Calculated properties

r2SCAN gives Sc substituting for Ti in Si4 Ta1 Ti1 in F222 (1/6 substitution) a lattice constant a of 4.819 Å, a lattice constant b of 8.314 Å, a lattice constant c of 8.598 Å, a mean distance from the doped site to its 14 nearest neighbours of 2.871 Å and a change in volume per atom of 1.087 %.

PBE gives In1 Mg1 Ni2 in I4/mmm a lattice constant a of 4.358 Å, a lattice constant c of 6.222 Å, a density of 7.208 g/cm³, a mean distance to the nearest neighbour of 2.677 Å and a mean distance from Ni to its 8 nearest neighbours of 2.677 Å.

PBEsol predicts that In1 Mg4 Sb1 in R-3m has a lattice constant a of 4.752 Å and a lattice constant c of 23.82 Å.

r2SCAN predicts that Ge3 Ir1 La1 in I4mm has a lattice constant a of 4.450 Å and a lattice constant c of 10.10 Å. Measurements on Ge3 Ir1 La1 (I4mm) find a = 4.434 Å (single crystal, 300 K, single-crystal X-ray diffraction).

r2SCAN gives P substituting for S in calcium lanthanum sulfide in I-42d (1/16 substitution) a lattice constant a of 8.669 Å, a lattice constant c of 8.807 Å, a mean distance from the doped site to its 9 nearest neighbours of 3.122 Å and a change in volume per atom of 0.277 %.

PBE+D3(BJ) predicts that Sb substituting for Mo in WMoS4 in P-6m2 (under +2.25% of biaxial strain in the (0001) plane, 25% Sb) has a lattice constant a of 3.223 Å, a lattice constant c of 11.98 Å, a mean distance from the doped site to its 6 nearest neighbours of 2.527 Å and a change in volume per atom of -0.431 %.

PBE predicts that Pb substituting for Al in ordered In1.5Al0.5O3 in R3 (1/4 substitution) has a lattice constant a of 5.471 Å, a lattice constant c of 14.50 Å, a mean distance from the doped site to its 6 nearest neighbours of 2.271 Å and a change in volume per atom of 4.684 %.

PBE gives As4 Ga7 Sb3 in R3 a lattice constant a of 11.13 Å, a lattice constant c of 10.31 Å, a density of 5.197 g/cm³, a mean distance to the nearest neighbour of 2.536 Å and a mean distance from As to its 4 nearest neighbours of 2.512 Å.

PBE predicts that C substituting for N (next to 3 Al and 1 Ga) in InGaAl2N4 in Pm (25% C) has a lattice constant a of 5.440 Å, a lattice constant b of 3.182 Å, a lattice constant c of 5.818 Å, a mean distance from the doped site to its 4 nearest neighbours of 2.058 Å and a change in volume per atom of 3.662 %.

PBEsol predicts that Ge substituting for Ga in Al1 Ga1 P1 Sb1 in R3m (1/7 substitution) has a lattice constant a of 4.073 Å, a lattice constant c of 20.54 Å, a mean distance from the doped site to its 4 nearest neighbours of 2.581 Å and a change in volume per atom of -0.149 %.

PBEsol gives dibarium nitride in R-3m a lattice constant a of 3.941 Å, a lattice constant c of 22.47 Å, a density of 4.758 g/cm³, a mean distance to the nearest neighbour of 2.717 Å and a shortest distance between two atoms of 2.717 Å. Measurements on it find a = 4.029, c = 22.425 Å (293 K, diffraction).

PBEsol gives disodium chromate in Cmcm a lattice constant a of 5.855 Å, a lattice constant b of 9.217 Å, a lattice constant c of 7.105 Å, a density of 2.806 g/cm³, a mean distance to the nearest neighbour of 1.840 Å and a mean distance from Cr to its 4 nearest neighbours of 1.647 Å. Experiment gives it a = 5.862, b = 9.251, c = 7.145 Å (diffraction, on the paper's own axes) and a density of 2.723 g/cm³ (orthorhombic, 298 K).

PBE+D3(BJ) gives Ga3 Se2 Te1 in Cm a lattice constant a of 16.30 Å, a lattice constant b of 3.891 Å, a lattice constant c of 12.21 Å, a density of 5.185 g/cm³, a mean distance to the nearest neighbour of 2.494 Å and a β of the conventional cell of 125.1 °.

PBEsol gives N substituting for O (site 2 of 3) in magnesium sulphate in Pnma (dopant: N, 3.12%) a lattice constant a of 8.626 Å, a lattice constant b of 6.690 Å, a lattice constant c of 4.767 Å, a mean distance from the doped site to its nearest neighbour of 1.562 Å and a change in volume per atom of 0.794 %.

r²SCAN+D3(BJ) gives As substituting for Se (3-fold site) in orthorhombic antimony(III) selenide (dopant: As, 8.33%) a lattice constant a of 12.21 Å, a lattice constant b of 3.969 Å, a lattice constant c of 11.31 Å, a mean distance from the doped site to its 3 nearest neighbours of 2.703 Å and a change in volume per atom of -0.719 %.

PBE gives ordered W0.75Mo0.25 in R-3m a lattice constant a of 8.976 Å, a lattice constant c of 2.757 Å, a density of 16.77 g/cm³, a mean distance to the nearest neighbour of 2.749 Å and a shortest distance between two atoms of 2.749 Å.

PBE gives K substituting for Ba in Ba2 Hf1 O6 Zr1 in Fm-3m (1/8 substitution) a lattice constant a of 8.432 Å, a mean distance from the doped site to its 12 nearest neighbours of 3.029 Å and a change in volume per atom of -0.173 %.

PBEsol predicts that Fe6 Mn1 Pt1 in P4/mmm (remark: doubtful) has a lattice constant a of 3.535 Å and a lattice constant c of 7.114 Å.

PBEsol predicts that In substituting for Sn in ordered Sn0.25Si0.25Ge0.5 in P3m1 (dopant: In, 25%) has a lattice constant a of 4.063 Å, a lattice constant c of 6.890 Å, a mean distance from the doped site to its 4 nearest neighbours of 2.565 Å and a change in volume per atom of -0.723 %.

PBEsol gives Ge1 N4 Sn1 Zn2 in Pc a lattice constant a of 5.334 Å, a lattice constant b of 6.581 Å, a lattice constant c of 5.629 Å, a density of 6.356 g/cm³, a mean distance to the nearest neighbour of 1.946 Å and a β of the conventional cell of 90.08 °.

rVV10 predicts that Co1 H2 O2 in C2/m has a lattice constant a of 5.669 Å, a lattice constant b of 3.153 Å and a lattice constant c of 4.578 Å.

PBEsol predicts that N1 Sc1 Zr3 in Cmcm has a lattice constant a of 3.223 Å, a lattice constant b of 12.26 Å, a lattice constant c of 9.459 Å, a density of 5.910 g/cm³, a mean distance to the nearest neighbour of 2.371 Å and a mean distance from Zr to its 2 nearest neighbours of 2.253 Å.

PBEsol gives silicon dioxide in Fddd a lattice constant a of 4.738 Å, a lattice constant b of 9.483 Å and a lattice constant c of 14.80 Å.

PBEsol predicts that N substituting for C (site 2 of 4) in Al2 C4 Nb3 Ti3 in P3m1 (dopant: N, 8.33%) has a lattice constant a of 3.065 Å, a lattice constant c of 18.69 Å, a mean distance from the doped site to its 6 nearest neighbours of 2.151 Å and a change in volume per atom of -0.506 %.